DFT results

Formula & Space group & Case & Theory & Remark & Result & experiment \\
\hline
Pb2ZrTiO6 & P4mm & - & r2SCAN & - & shear modulus 47 GPa; Young's modulus 123 GPa & PbZr0.5Ti0.5O3 (alloy): shear modulus 30 GPa (ceramic, sample possibly porous) \\
orthorhombic BaB₄O₇ & #18 & - & MPB, on r2SCAN with the gap of HSE06 & - & shortest wavelength at which a waveguide's dispersion is anomalous 464 nm & - \\
HfTa2Sb & P42/mmc & - & r2SCAN+rVV10 & - & energy of formation -0.18 eV per atom & - \\
monoclinic MgSn₄Te₅ & #12 & - & r2SCAN+rVV10 & - & volume 30.8 Å³ per atom & - \\
orthorhombic PtSnO₄ & #18 & temperature: 300 & r2SCAN & - & lattice thermal conductivity along c at 300 K by the Boltzmann equation in r2SCAN 21.03 W/(m K) & - \\
tetragonal Ti₄Nb₂GaAlH₂ & #139 & - & PBEsol & - & volume 13.3 Å³ per atom & - \\
Sr9O7 & R-3m & - & PBEsol & - & density 4.63 g/cm³; energy above competing phases 54 meV/atom; states at Fermi level 0.21 per eV per atom & - \\
monoclinic MgTi₂Ge₂O₉ & #15 & temperature: 300 & HSE06 & - & lattice thermal conductivity in its best direction at 300 K by the Boltzmann equation in HSE06 8.12 W/(m K); mean lattice thermal conductivity with one isotope of each element at 300 K by the Boltzmann equation in HSE06 7.24 W/(m K); share of the heat-carrying phonons' scattering that is by four-phonon collisions at 300 K by the Boltzmann equation in HSE06 4.2 %; free path beyond which half of the heat is carried at 300 K by the Boltzmann equation in HSE06 44.5 nm; lattice thermal conductivity along a at 300 K by the Boltzmann equation in HSE06 6.14 W/(m K); lattice thermal conductivity along b at 300 K by the Boltzmann equation in HSE06 7.33 W/(m K) & - \\
BeGa2O4 & I-42d & - & a learned potential, at 300 K with vibrations, on a structure that the potential relaxed and DFT didn't & - & volume at 300 K with vibrations by a learned potential 10.04 Å³ per atom & - \\
CeSiO4 & I41/amd & - & HSE06 & - & energy of formation -3.18 eV per atom & formation enthalpy -1972 kJ/mol, or -3.406 eV/atom (powder, 298 K, oxide melt solution calorimetry) \\
hexagonal FeAl₃N₄ & #186 & (0001) slab & r2SCAN & may be polar & surface energy 2.40 J/m² & - \\
monoclinic BaAu₁₁Sn & #12 & - & r2SCAN & - & density 15.27 g/cm³; energy above competing phases 33 meV/atom; cohesive energy 3.52 eV/atom; states at Fermi level 0.25 per eV per atom & - \\
cubic HfTi₂Mo & #216 & (310) slab & PBEsol & - & work function 3.62 eV & - \\
tetragonal BeGeN₂ & #122 & (102) slab & r2SCAN+rVV10 & - & surface energy 2.68 J/m² & - \\
La2(SO4)(SeO3)2 & C2/c & - & HSE06 & - & theoretical least direct gap 5.56 eV & - \\
rhombohedral NiPdO₃ & #148 & - & r2SCAN+U & - & energy of formation -0.86 eV per atom & - \\
monoclinic SrSc₄O₆ & #12 & - & r2SCAN & - & theoretical band gap 0.00 eV & - \\
ilmenite-type TiSnO₃ & - & - & r2SCAN, without spin-orbit coupling, averaged at 300 K & - & mean hole mass 0.52 mₑ & - \\
tetragonal CdInAlTe₄ & #82 & - & r2SCAN+rVV10 & - & net moment 0.00 μB per atom & - \\
monoclinic Al₂Ge₂O₇ & #10 & - & DD-r2SCANH with spin-orbit coupling & - & excess of the least direct gap over the band gap by DD-r2SCANH 0.00 eV & - \\
monoclinic InAl₂Sb₃ & #9 & - & HSE06 & - & theoretical least direct gap 1.62 eV; theoretical band gap with spin-orbit coupling 1.39 eV & - \\
orthorhombic CrRuB₄ & #51 & - & SCAN & - & volume 8.3 Å³ per atom & - \\
Y4Si3H4Br4F10 & P-1 & - & HSE06 & - & theoretical least direct gap 3.24 eV; theoretical band gap with spin-orbit coupling 3.11 eV & - \\
KCu3O4 & P4/mmm & temperature: 300 & Boltzmann equation in r2SCAN+U & - & mean width of the phonons, as a share of their frequency, in r2SCAN+U at 300 K 3.8 %; share of the lattice thermal conductivity that is tunnelling between modes at 300 K by the Boltzmann equation in r2SCAN+U 7.55 % & - \\
tetragonal BaBe₄As₃ & #123 & - & PBEsol & - & volume 16.8 Å³ per atom & - \\
perovskite SrHfS₃ & - & - & r2SCAN+rVV10 & - & density 5.23 g/cm³; energy above competing phases 12 meV/atom; cohesive energy 5.68 eV/atom & - \\
tetragonal Sc₂In₈O₁₁ & #87 & temperature: 900, bands: hse06, carriers: electrons, doping: 19 & strained cells' levels (r2SCAN, without spin-orbit coupling) & - & electrons' deformation potential 6.5 eV & - \\
WIrB4 & P-6m2 & - & time-dependent r2SCAN & - & main peak of electron energy loss by TDDFT 26.4 eV & - \\
HfTiN & Cmmm & spin-orbit: if heavy & Ziman's formula (on r2SCAN's electron-phonon coupling, with PBEsol's spin-orbit correction) & - & rise of the phonon-limited resistivity with temperature at 300 K in r2SCAN, with any correction for spin-orbit coupling 0.423 % per K & - \\
monoclinic CoFe₃Rh₈O₁₆ & #8 & - & r2SCAN+U & - & energy of formation -1.14 eV per atom & - \\
hexagonal RhSn & #189 & (101̄0) slab & PBEsol & - & work function 4.29 eV & - \\
monoclinic BaTaBO₅ & #6 & - & a learned potential, harmonic, on a structure that the potential relaxed and DFT didn't & - & lowest optical phonon at Γ (negative if imaginary) by a learned potential 66 cm⁻¹; highest phonon at Γ without the LO shift by a learned potential 1344 cm⁻¹; lowest phonon among the waves that double the cell (negative if imaginary) by a learned potential -34 cm⁻¹; most imaginary phonon (negative, or 0 if there is none) by a learned potential -34 cm⁻¹; top of the phonon spectrum by a learned potential 1474 cm⁻¹ & - \\